{"formula": "PbZrO3 (lead zirconium oxide)", "sg": "Amm2", "case": "(010) plane strained biaxially by -1%", "xc": "LDA", "energy relative to the unstrained cell [meV/atom]": 2.055, "mean in-plane stress, positive in tension [GPa]": -2.362}
{"formula": "ordered Li2AuSi0.5Sn0.5", "sg": "R3m", "xc": "revPBE", "density of states within about 0.2 eV of the Fermi level [states/eV per atom]": 0.263}
{"formula": "ordered Zr0.5Hf0.5O2", "sg": "I-4m2", "case": "(001) plane strained biaxially by -1.5%", "xc": "PET-MAD-S 1.6 (machine-learned potential)", "energy relative to the unstrained cell [meV/atom]": 5.316, "mean in-plane stress, positive in tension [GPa]": -3.976}
{"formula": "Hf3Zr3N4O6", "sg": "Cm", "case": "+2.25% shear strain between [001] and [100]", "xc": "PBE", "remark": "doubtful", "hole mass (harmonic mean over directions) [m_e]": 1.508}
{"formula": "GaI3 (gallium triiodide)", "case": "atomically thin sheet", "xc": "PBEsol", "ionization energy [eV]": 5.8}
{"formula": "Ga2AlN3", "sg": "Cm", "case": "(001) plane strained biaxially by +1.5%", "xc": "PBE0@PBE", "theoretical smallest direct gap [eV]": 4.138, "measured": "Ga2AlN3 (alloy, P63mc): band gap = 4.09 eV (film, photoluminescence peak)"}
{"formula": "GeSi2N4", "sg": "P2_1/m", "case": "+1% [001] uniaxial strain", "xc": "PBE", "volume [Å³/atom]": 11}
{"formula": "Ga2Al2N3P", "sg": "Cm", "case": "+2.4% uniaxial strain along [010]", "xc": "PBE", "lattice constant a [Å]": 12.26, "lattice constant b [Å]": 3.437, "lattice constant c [Å]": 5.754, "density [g/cm³]": 4.073, "mean distance to the nearest neighbour [Å]": 1.995, "shortest distance from Ga to its first shell of neighbours [Å]": 2.011}
{"formula": "In3GaAl2N6", "sg": "P3m1", "case": "-1% uniaxial strain along [0001]", "xc": "PBEsol", "mean transverse strain [%]": 0.289}
{"formula": "ordered Sr0.5Ca0.5RuO3", "sg": "I-42m", "xc": "r2SCAN", "formation energy [eV/atom]": -2.1}
{"formula": "CrNbS4", "sg": "Cmmm", "case": "antiferromagnetic order between adjacent (001) planes", "xc": "r2SCAN", "density of states within about 0.4 eV of the Fermi level [states/eV per atom]": 0.358, "largest spin moment on one atom [μB]": 2.544}
{"formula": "MgO (magnesia)", "sg": "P4/mmm", "xc": "optB88-vdW", "volume [Å³/atom]": 16, "measured": "MgO (Fm-3m): volume = 9.44 Å³/atom (diffraction)"}
{"formula": "Sn3CdO4", "case": "atomically thin sheet, with the lattice vectors of Sn3ZnO4", "xc": "HSE06@PBE", "theoretical smallest direct gap [eV]": 2.221}
{"formula": "LiInSe2 (LISe)", "sg": "P3m1", "xc": "MACE-MPA-0 (machine-learned potential)", "formation energy [eV/atom]": -0.8}
{"formula": "SiGe5", "sg": "I-4m2", "case": "at p = 1.5 GPa", "xc": "PET-OMAD-S (machine-learned potential)", "volume [Å³/atom]": 22}
{"formula": "Hf2TiO6", "sg": "P-3m1", "xc": "PBE", "theoretical band gap [eV]": 1.9}
{"formula": "Pb2ZrTiO6", "sg": "P4mm", "case": "-3% uniaxial strain along [110]", "xc": "SCAN", "remark": "doubtful: it relaxed to a cell whose proportions differ from the given one's by over 8%", "volume [Å³/atom]": 14}
{"formula": "ordered Hf0.5Ti0.5VN2", "sg": "P2/m", "case": "(001) plane strained biaxially by +1%", "xc": "PBEsol", "lattice constant a [Å]": 5.179, "lattice constant b [Å]": 3.035, "lattice constant c [Å]": 5.166, "density [g/cm³]": 8.367, "mean distance to the nearest neighbour [Å]": 2.097, "shortest distance from V to its first shell of neighbours [Å]": 2.071}
{"formula": "YGaAlN3", "sg": "P3m1", "case": "with the lattice vectors of YScAlN3", "xc": "mBJ", "theoretical band gap [eV]": 2.0}
{"formula": "Sb2S3 (antimony(III) sulfide)", "sg": "C2/m", "xc": "rev-vdW-DF2", "volume [Å³/atom]": 25, "measured": "Sb2S3 (Pnma): volume = 24.37 Å³/atom (diffraction)"}
{"formula": "AsSbSeTe2", "sg": "Imm2", "xc": "PBEsol", "volume [Å³/atom]": 27}
{"formula": "GaN", "sg": "Fmm2", "xc": "GW (G0W0 from PBE)", "theoretical band gap [eV]": 1.7, "measured": "GaN (hexagonal): band gap = 3.4 eV (298 K, direct, approximate)"}
{"formula": "Nb5Cu4Si4", "sg": "I4/m", "xc": "PBE", "density of states within about 0.4 eV of the Fermi level [states/eV per atom]": 0.349}
{"formula": "AgCuBr2", "sg": "R-3m", "case": "on the lattice of AgCuCl2", "xc": "HSE06+D3(BJ)", "theoretical smallest direct gap [eV]": 2.038}